Computed values

At the DFT-r2SCAN level, Ga2AsSb in P3m1 (+2.4% uniaxial strain along [11-20]) shows a lattice constant a of 4.165 Å, a c-axis length of 13.70 Å, a ρ of 5.342 g/cm3, a mean nearest-neighbor separation of 2.526 Å, a d_min(Ga–first shell) of 2.464 Å and a longest Ga–neighbour distance in the first coordination sphere of 2.669 Å.
At the DFT-r2SCAN level, Pd₇Li in No. 225 shows a ρ of 10.71 g/cm3, a mean nearest-neighbor separation of 2.742 Å, a lattice constant a of 7.755 Å and a mean bond length between the Li site and its 12 nearest neighbours of 2.742 Å.
According to DFT-r2SCAN, RbIF₆ in No. 166 (remark: doubtful: two programs disagree under PBEsol) has a V/N of 17.6 Å³/atom.
At the LMBJ level, CdInPSe in R3m shows a reciprocal of the direction-averaged inverse hole effective mass of 0.287 m0.
According to TASK, ordered W₀.₅Mo₀.₅Se₂ in No. 160 (same cell size and shape as WMoS₄) has a theoretical E_gap of 0.98 eV. In the lab, W0.5Mo0.5Se2 (monolayer, P63/mmc) shows an optical gap of 1.65 eV (monolayer, 12 K, photoluminescence).
At the DFT-r2SCAN level, Cs2H2S in I4/mmm (remark: doubtful) shows a reciprocal of the direction-averaged inverse hole effective mass of 2.315 m0.
At the PET-OMat-S (machine-learned potential) level, Y₂CoZnC in No. 123 shows a V/N of 18.0 Å³/atom.
According to DFT-r2SCAN, BaFCl in No. 129 (same cell size and shape as EuFCl) has a theoretical minimum direct energy gap of 5.483 eV.
At the PET-MAD-S 1.6 (machine-learned potential) level, Ag₂Cu₂TiS₄ in No. 121 (remark: without LO-TO splitting) shows an ω_max(Γ) of 423 cm-1.
At the DFT-PBEsol level, Nb₃Al₃Si₂C₄ in No. 164 shows a frequency of the lowest Γ-point optical mode (negative values denote imaginary frequencies) of 39.72 cm-1.
At the PBEsol0 level, InAl₂Sb₃ in No. 31 shows a theoretical minimum direct energy gap of 1.841 eV.
At the DFT-PBEsol level, Pd₂AuAl₃ in No. 123 shows a frequency of the lowest Γ-point optical mode (negative values denote imaginary frequencies) of 53.02 cm-1, a basal-plane ρe-ph at 300 K of 9.103 uOhm cm, a ρph(300 K) along c of 10.65 uOhm cm, an electron-phonon coupling strength λ of 0.454 and a 300 K electron mean free path of 12.29 nm.
At the r²SCAN+D3(BJ) level, SiBiTe₃ in No. 148 shows a heat of formation of -0.22 eV atom⁻¹.
According to DFT-r2SCAN, Zr₂TiAg₃Zn₃In₃ in No. 35 has a mean density of states in a window of roughly ±0.4 eV centred on EF of 0.472 states/eV per atom, a VRH shear modulus G of 40.42 GPa, a VRH Young's modulus of 106.8 GPa, a max. Γ phonon freq. (computed cell) of 222.2 cm-1, an alloy formation enthalpy from the P4mm parent compounds TiAgZnIn and ZrAgZnIn of 2.878 meV per atom and a Poisson's ratio (Hill) of 0.322.
According to DFT-HSE06, Rb2PbCd2S4 in C2/m has a ρ of 4.658 g/cm3, a mean nearest-neighbor separation of 2.772 Å, a lattice constant a of 16.27 Å, a cell length b of 4.262 Å, a c-axis length of 7.968 Å and a lattice parameter β (conventional cell) of 109.3 degrees.
According to DFT-r2SCAN, Zn₄GaSi in No. 47 (same cell size and shape as Zn₄GaAl) has a mean density of states in a window of roughly ±0.2 eV centred on EF of 0.291 states/eV per atom, a directionally averaged bare plasma frequency of 10.43 eV and a ρ0λ averaged over transport directions of 6.913 10⁻¹⁶ Ω m².
At the DFT-HSE06 level, In₅N₂PSbAs in No. 8 shows a heat of formation of 0.04 eV atom⁻¹.
According to DFT-HSE06, MgBeZn₂Se₄ in No. 160 (remark: without LO-TO splitting) has an ω_max(Γ) of 535 cm-1.
At the PET-OMAD-S+D3(BJ) (machine-learned potential) level, AgAuZnGeSe₄ in No. 82 shows a heat of formation of -0.16 eV atom⁻¹.
At the MACE-MPA-0 (machine-learned potential) level, Ti₄ZnC₂P in No. 187 shows a K0 of 163 GPa.
At the DFT-HSE06 level, Cd2HgSSe2 in P3m1 shows a heat of formation of -0.59 eV atom⁻¹.
According to BEEF-vdW, MoZn2 in R-3m (on the lattice of MoPd2) has a theoretical E_gap of 0.00 eV.
According to DD-r²SCANH, B3 beryllium sulfide (+2% equibiaxial strain in (111)) has a theoretical E_gap of 4.64 eV. As measured, unstrained BeS (F-43m) has a band gap of 5.5 eV.
At the HSE12s level, Zn2Sb in P63/mmc (on the lattice of Au2Sb) shows a theoretical E_gap of 0.00 eV.
According to DFT-HSE06, manganese disilicide in No. 181 (same cell size and shape as VSi₂) has a magnetic moment of 0.84 μ_B/atom.
According to r²SCAN+SOC, Sc₂ZrPdCu₂Al₃ in No. 38 (remark: doubtful: it relaxed to a cell whose proportions differ from the given one's by over 8%) has a theoretical E_gap of 0.00 eV.
At the mBEEF level, Ba2ZrPbO6 in I4/m shows a heat of formation of -2.78 eV atom⁻¹.
At the PET-OMAD-S (machine-learned potential) level, Ag₂AuCu₂ in No. 8 shows a heat of formation of 0.03 eV atom⁻¹.
At the DFT-r2SCAN level, ordered Hg₀.₂₅Cd₀.₇₅Se₀.₇₅Te₀.₂₅ in No. 156 (remark: without LO-TO splitting) shows an ω_max(Γ) of 185 cm-1.
According to AM05, HfTa3Cr8 in P-4m2 (remark: doubtful: it includes the strain energy of another functional's geometry) has a heat of formation of -0.12 eV atom⁻¹.
According to MACE-MPA-0 (machine-learned potential), SrRhGa in No. 129 has a VRH shear modulus G of 21.62 GPa, a VRH Young's modulus of 52.26 GPa, an elastic stiffness c11 of 77.99 GPa, an elastic stiffness c12 of 22.38 GPa, an elastic stiffness c13 of 16.57 GPa and an elastic stiffness c33 of 30.91 GPa.
According to optB86b-vdW, gallium niobate in No. 119 has a V/N of 12.5 Å³/atom. In the lab, GaNbO4 (C2) shows a volume of 12.59 Å³/atom (diffraction).